Task: estimate the HSEsol result for CuGaI4 (space group I-4).
Answer: computed smallest valence-to-conduction band separation at the same k-point 3.09 eV, computed SOC-corrected band gap 2.70 eV, calculated density 4.89 g/cc and energy relative to competing phases -33 meV/atom

Q: What does HSE06 give for γ-TeO2?
A: The computed smallest valence-to-conduction band separation at the same k-point is 4.57 eV, the computed SOC-corrected band gap is 4.11 eV, the calculated density is 5.37 g/cc and the energy relative to competing phases is 6 meV/atom.
As measured, TeO2 (alpha-TeO2 (paratellurite), P41212) has a smallest direct gap of 3.79 eV (powder, diffuse reflectance spectroscopy). As measured, TeO2 (amorphous) has an optical gap of 3.44 eV. As measured, TeO2 (paratellurite, P41212) has a density of 5.99 g/cm³ (298 K).

Task: estimate the HSE06 result for Cs2AlHF4 (space group P4/mmm).
Answer: computed smallest valence-to-conduction band separation at the same k-point 6.28 eV

Task: estimate the HSE06 result for In2TiBr6 (space group P-31m, #162).
Answer: computed smallest valence-to-conduction band separation at the same k-point 0.98 eV

Task: estimate the HSE06 result for PbSeO4 (space group P2_1/c, #14).
Answer: computed smallest valence-to-conduction band separation at the same k-point 5.20 eV, computed SOC-corrected band gap 4.83 eV, calculated density 6.28 g/cc and energy relative to competing phases -96 meV/atom
Experimentally, it has a band gap of 4.3 eV (powder, diffuse reflectance) and a density of 6.37 g/cm³ (293 K).

Task: estimate the r2SCAN result for Hg3Au2S4 (space group Pban).
Answer: computed smallest valence-to-conduction band separation at the same k-point 1.82 eV

Q: What does PBE0 give for hieratite (K2SiF6)?
A: The computed smallest valence-to-conduction band separation at the same k-point is 10.38 eV and the calculated density is 2.66 g/cc.
In the lab, it shows an optical gap of 9.6 eV (powder, 7.3 K, exciton peak in synchrotron VUV luminescence excitation spectrum) and a density of 2.665 g/cm³ (cubic, 290 K).

Q: What does HSE06 give for SrLaTcN4 (space group P21/c)?
A: The computed smallest valence-to-conduction band separation at the same k-point is 2.66 eV.

Q: What does HSE06 give for LiSrScAs2 (space group I-4m2, #119)?
A: The computed smallest valence-to-conduction band separation at the same k-point is 1.23 eV.

Task: estimate the HSE06 result for LiY2CuSe4 (space group R-3m, #166).
Answer: computed smallest valence-to-conduction band separation at the same k-point 1.93 eV

Task: estimate the r2SCAN+rVV10 result for Cu3BrCl2 (space group Imm2).
Answer: computed smallest valence-to-conduction band separation at the same k-point 0.94 eV

Q: What does HSE06 give for CsTaCl6 (space group P312)?
A: The computed smallest valence-to-conduction band separation at the same k-point is 4.22 eV.

Q: What does HSE06 give for Na4OI2 (space group I4/mmm)?
A: The computed smallest valence-to-conduction band separation at the same k-point is 3.74 eV.

Task: estimate the HSE06 result for CaCuTeI (space group P3m1, #156).
Answer: computed smallest valence-to-conduction band separation at the same k-point 2.49 eV

Task: estimate the r2SCAN+D4 result for P2S8 (space group C2/c).
Answer: computed smallest valence-to-conduction band separation at the same k-point 2.02 eV

Task: estimate the PBE result for double perovskite Cs2NaBiCl6.
Answer: computed smallest valence-to-conduction band separation at the same k-point 3.86 eV